Simulation summary

PBEsol+D3(BJ) run on ordered Ga0.5Al0.5N (P4/mmm), biaxially strained by +2% in the (100) plane, cell otherwise fixed finished: computed lowest direct bandgap = 1.965 eV
HSE06 run on In3Ru (P42/mnm), +3.6% [001]/[110] shear strain finished: computed lowest direct bandgap = 1.041 eV
HSE06 run on ZnBeS2 (Pmc21) finished: computed lowest direct bandgap = 4.459 eV
TASK run on Sn2Pb3SeTe4 (R3m) finished: computed lowest direct bandgap = 0.858 eV
HSE06 run on In2Ge2O7 (C2/m), at 12 GPa finished: computed lowest direct bandgap = 4.459 eV [observed: In2Ge2O7 (C2/m) at ambient pressure: band gap 4.43 eV]
HSE06+D3(BJ) run on SnNaAs (P63mc) finished: computed lowest direct bandgap = 1.045 eV [observed: smallest direct gap 0.76 eV (powder, diffuse reflectance)]
SOGGA run on CdRb2F2I2 (I4/mmm), -0.5% equibiaxial strain in (001) finished: computed lowest direct bandgap = 2.546 eV
HSE06 run on BiSbO3 (Pna21), uniaxially strained by -3% along [100] finished: computed lowest direct bandgap = 3.464 eV
HSEsol+SOC run on TiKO3 (C2/m) finished: computed lowest direct bandgap = 3.610 eV
HSE06 run on MgLi2SnSe3Te (Cm) finished: computed lowest direct bandgap = 2.097 eV
HSE06 run on AuCoSe2 (P63/mmc) (remark: doubtful) finished: computed lowest direct bandgap = 1.860 eV
DD-PBE0 run on LiTiNO (Pmmn) finished: computed lowest direct bandgap = 1.885 eV